Cd6S2SeTe3 (P3m1), uniaxial [0001] strain of -1%
functional: HSE06
volume: 31 Å³ per atom

cubic GeTe (Fm-3m), at 2 GPa
functional: r²SCAN
volume: 26 Å³ per atom
experimental value: GeTe (Fm-3m) at ambient pressure: volume 27.16 Å³/atom (diffraction)

CaV2O5 (Pmmn)
functional: GGA-PBEsol
remark: not the ground state
volume: 12 Å³ per atom

CuO4Sn3 (P4mm)
functional: rev-vdW-DF2
volume: 17 Å³ per atom